{"formula": "AlSrGe", "sg": "P6̄m2", "case": "(112̄0) facet, 10.8 Å film", "xc": "DFT (LDA)", "remark": "doubtful: it includes the strain energy of another functional's geometry", "surface energy per unit area [J/m2]": 0.98}
{"formula": "Ag₄NaBr₅", "sg": "C2/m", "xc": "DFT (LDA)", "computed lowest direct bandgap [eV]": 1.154}
{"formula": "β-silicon nitride", "case": "neutral Si self-interstitial, 28-atom cell", "xc": "PBE0@PBE", "remark": "doubtful", "computed widest gap in the density of states around E_F [eV]": 2.584, "measured": "undoped Si3N4 (amorphous): band gap = 5.0 eV (298 K)"}
{"formula": "AlMoB MAB phase", "case": "(001) facet, 6.2 Å film", "xc": "DFT (r2SCAN)", "surface energy per unit area [J/m2]": 2.94}
{"formula": "CuAl", "case": "slab model of the (001) surface, about 13 Å thick (on the ordered crystal's own axes)", "xc": "DFT (LDA)", "average DOS within approximately ±0.2 eV of the Fermi level [states/eV per atom]": 0.262}
{"formula": "Al₂GaN₃", "sg": "P3m1", "case": "Cd on the Ga site, 1 in 4", "xc": "PBEsol0", "computed widest gap in the density of states around E_F [eV]": 2.470, "computed occupied-unoccupied gap [eV]": 0.000, "maximum site-projected spin moment [μB]": 0.250, "measured": "Al2GaN3 (alloy, P63mc): band gap = 4.87 eV (film, optical transmittance and reflectance)"}
{"formula": "GaTeCl", "sg": "Pnnm", "case": "isolated sheet, 3 layers", "xc": "PBE0@PBE", "computed lowest direct bandgap [eV]": 3.713}
{"formula": "Sn₂Si₅C", "sg": "P4̄2m", "xc": "DFT (r2SCAN)", "average DOS within approximately ±0.4 eV of the Fermi level [states/eV per atom]": 0.220, "highest Γ-point phonon frequency of the simulation cell [1/cm]": 540.2}